Within r2SCAN+rVV10, the (001) surface of GaSb (No. 129) is found to have an E<sub>surf</sub> of 0.23 J m⁻².
Within RPBE, the (100) surface of TlAs (No. 12) is found to have an E<sub>surf</sub> of 0.00 J m⁻².
Mg2GaSbN4 (Pmn21) was studied in DFT (r2SCAN), where its E<sub>form</sub> equals -0.56 eV per atom.
Within r2SCAN+rVV10, NaBeAs (No. 194) is found to have an atomic volume of 18.3 A^3/atom. Experiment gives it a volume of 18.85 Å³/atom (diffraction).
Within DFT (r2SCAN), AgCuCdSiS4 (I-4) is found to have an incompressibility of 73 GPa.
The (010) surface of NiVTe<sub>2</sub> (No. 53) was studied in r2SCAN+rVV10, where its vacuum work function equals 4.68 eV.
Within optB86b-vdW, ilmenite-type ZnTiO<sub>3</sub> (No. 148) is found to have a volumetric mass density of 5.15 g/cm3 and a signed distance to the hull of all other phases (positive above) of 7 meV/atom. When it is measured, the density is 5.16 g/cm³.
SrTeO<sub>4</sub> (No. 60) was studied in a fit to the RPA's screening (on r2SCAN's bands), where its screening wavenumber equals 1.38 Å⁻¹.